DFT results

NbTaW (space group Imma) was studied in MS0, where its volume equals 17.8 Å³/atom.
Within r²SCAN+rVV10, tetragonal perovskite barium plumbate is found to have a volume of 15.6 Å³/atom. Measurements on BaPbO3 (C2/m) find a volume of 15.47 Å³/atom (diffraction).
Mg2AgGaTe4 (space group I-42m) (+3% uniaxial deformation along [001]) was studied in HISS, where its volume equals 32.2 Å³/atom.
Within r2SCAN, ZrTiPd (space group P4/nmm) is found to have a volume of 18.0 Å³/atom.
Within r²SCAN+SOC, Mg2Pd3Sb (space group P-3m1) ((0001) plane strained biaxially by +1.2%) is found to have a volume of 16.8 Å³/atom.
TiMoCu (space group P4/nmm) was studied in vdW-DF2, where its volume equals 15.7 Å³/atom.
Sc2HfN2 (space group Immm) was studied in PBEsol, where its volume equals 13.6 Å³/atom.
Hf2Zr3VN6 (space group P-62m) was studied in SCAN, where its volume equals 11.4 Å³/atom.
Within HSE06, NbTi2AlB (space group P4/mmm) is found to have a volume of 15.5 Å³/atom.
Within HSE06, LaMgNi2Ga2 (space group P-3m1) (at a pressure of 9 GPa) is found to have a volume of 16.6 Å³/atom.
Ga2Al2BP5 (space group R3m) ((10-10) plane strained biaxially by +1.5%) was studied in GFN1-xTB (tight binding), where its volume equals 20.4 Å³/atom.
Within MACE-MPA-0 (machine-learned potential), RbLiCdO2 (space group C2/m) ((001) plane strained biaxially by +1%) is found to have a volume of 17.4 Å³/atom.